DFT results

crystal; symmetry; system; functional; remark; result; measured
hexagonal ReZrSi; P6̄2m; (101̄0) slab, 12.0 Å slab; r2SCAN; doubtful: it includes the strain energy of another functional's geometry; E_surf 2.90 J/m^2; -
molybdenum disulfide; -; Fe at the Mo position (Fe(Mo)) in a sheet, dopant: Fe, 25%; LDA; -; "net spin magnetization integrated over the cell 2 μB; maximum spin magnetic moment on a single atom 1.681 μB"; -
orthorhombic ZnCd₃S₂Te₂; Cmm2; -; PBEsol; -; "calculated largest spacing between adjacent energy levels near the Fermi level 0.484 eV; calculated energy gap between occupied and unoccupied states 0.484 eV"; -
BaSrTa2N2O4; I-42m; -; MACE-MPA-0 (machine-learned potential); doubtful: the cell and its end members may not have kept one structure; energy relative to the composition-weighted average of SrTaNO₂ and BaTaNO₂ in their I4/mcm forms 13.01 meV atom⁻¹; -
monoclinic HfZrO₄; Pc; -; CHGNet 0.3.0 (machine-learned potential); -; V/N 12.0 Å³ per atom; -
orthorhombic Ni₃CoSi₈; Cmmm; neutral vacant Ni site (Va(Ni)) (site 1 of 2), pure-element reservoirs, 24-atom supercell; LDA; doubtful: it includes the strain energy of another functional's geometry; formation enthalpy 2.78 eV; -
tetragonal Li₆O₂ClBr; P4/mmm; Ni at the Li position (Ni(Li)) (site 2 of 3), 1 in every 18 substituted; PBEsol; -; "net spin magnetization integrated over the cell 1 μB; maximum spin magnetic moment on a single atom 0.707 μB"; -
chalcopyrite copper indium telluride; -; -; PBEsol; -; V/N 29.7 Å³ per atom; volume 29.33 Å³/atom (diffraction)